Calculated properties

* Ca2Pt3Ag in R-3m: HSE computed band gap Eg 0.0 eV
* SnCdSeTe in P4mm, #99: optB88-vdW density of electronic states g(E) within roughly 0.2 eV on either side of the Fermi level 0.199 states/eV per atom, average Fermi velocity 5.690 10⁵ m/s
* zincblende GaN in F-43m, #216, +1.2% biaxial strain parallel to (110): r²SCAN V/N 12 Å³/atom; vs experimental value: unstrained GaN (P63mc): volume = 11.52 Å³/atom (diffraction)
* Sr2LaNbO6 in Fm-3m, #225: optB88-vdW enthalpy of formation -3.3 eV atom⁻¹
* MgScAlS4 in Imma, #74: r²SCAN V/N 20 Å³/atom
* CaCu2P in I-4m2, #119: GGA-PBEsol (remark: without LO-TO splitting) top zone-centre optical mode 370 cm⁻¹
* YC8 in P6/mmm, #191: N12-SX computed band gap Eg 0.0 eV
* RhCuAg4 in Pmmm, #47: PBEsol+DMFT largest long-lived d-shell local moment in the paramagnetic state 0.267 μB, maximum equal-time d-shell moment 1.177 μB, mass enhancement factor 1.301
* In3Ga3AlP7 in R3m, #160: HSE computed band gap Eg 1.8 eV
* KPH2 in Imm2, #44: PET-MAD-S 1.6 (machine-learned potential) lowest q = 0 optical phonon frequency ν_opt (minus sign if imaginary) 109.8 cm⁻¹
* Ge3Ga3Sb3SeS2 in P31m, #157: vdW-DF3-opt2 (remark: doubtful: the k-points may have missed a band edge, or a crossing of bands) computed band gap Eg 0.3 eV
* Au3AgCu2 in P4/mmm, #123: r²SCAN ρλ along the c-axis 10.53 10⁻¹⁶ Ω m²
* ordered InAs0.2Sb0.8 in Cm, #8: PET-MAD-S 1.6+D3(BJ) (machine-learned potential) V/N 33 Å³/atom
* YMn2Zn in R3m, #160: BEEF-vdW V/N 17 Å³/atom
* ordered W0.5Mo0.5Se1.5Te0.5 in P3m1, #156: rVV10 computed band gap Eg 0.7 eV
* ZrAu in P4/nmm, #129: HSE (remark: doubtful: it includes the strain energy of another functional's geometry) enthalpy of formation -0.6 eV atom⁻¹
* LaInO3 in P6_3/mmc, #194, -1.2% biaxial strain parallel to (0001): HSE V/N 15 Å³/atom; vs experimental value: unstrained LaInO3 (Pnma): volume = 13.97 Å³/atom (295 K, diffraction)
* V2CSn in P6_3/mmc, #194, in the V2CGe lattice: SOGGA11 density of electronic states g(E) within roughly 0.2 eV on either side of the Fermi level 0.698 states/eV per atom
* Ga2AlN3 in I-4m2, +1.6% uniaxial strain along [110], other dimensions held: LAK strain energy 1.999 meV per atom, uniaxial stress σ (positive in tension) 4.556 GPa
* LuScNb2O8 in I-4m2: DFT-LDA enthalpy of formation -3.3 eV atom⁻¹
* rhombohedral beta-CuCNS, under uniaxial strain of +1% in the [11-20] direction: GGA-PBEsol V/N 17 Å³/atom; vs experimental value: unstrained CuCNS (Pbca): volume = 16.53 Å³/atom (diffraction)
* WO3 in P4/nmm, #129, -1.2% biaxial strain parallel to (100): GGA-PBEsol V/N 14 Å³/atom; vs experimental value: unstrained WO3 (P4/nmm): volume = 13.83 Å³/atom (diffraction)
* Co2SbAsS2 in P21: PET-OMat-S+D3(BJ) (machine-learned potential) Hill-averaged shear modulus GH 95.35 GPa, Young's modulus E in the Hill approximation 232.8 GPa, maximum phonon frequency at Γ (simulation cell) 389.0 cm⁻¹, CoAsS–CoSbS mixing energy (Pca21 endmembers as reference) 20.29 meV per atom, Voigt-Reuss-Hill Poisson ratio ν_VRH 0.221, longitudinal sound speed in the polycrystalline material 6.181 km/s
* TaNbCo4Al6 in I4/mmm: GGA-PBEsol density of electronic states g(E) within roughly 0.4 eV on either side of the Fermi level 0.523 states/eV per atom, Hill-averaged shear modulus GH 104.3 GPa, Young's modulus E in the Hill approximation 262.0 GPa, maximum phonon frequency at Γ (simulation cell) 394.4 cm⁻¹, NbCo2Al3–TaCo2Al3 mixing energy (P4/mmm endmembers as reference) 1.405 meV per atom, Voigt-Reuss-Hill Poisson ratio ν_VRH 0.256